Computed values

NbZrSi2O8 (space group I-4m2, no. 119) | MACE-MPA-0 (machine-learned potential) | formation energy: -2.99 eV atom⁻¹
KCrSe2 (space group R-3m, no. 166) | SCAN | magnetic moment: 0.75 Bohr magnetons per atom [expt.: saturation moment per atom 0.6825 μB (in a saturating field, 2 K, vibrating-sample magnetometry)]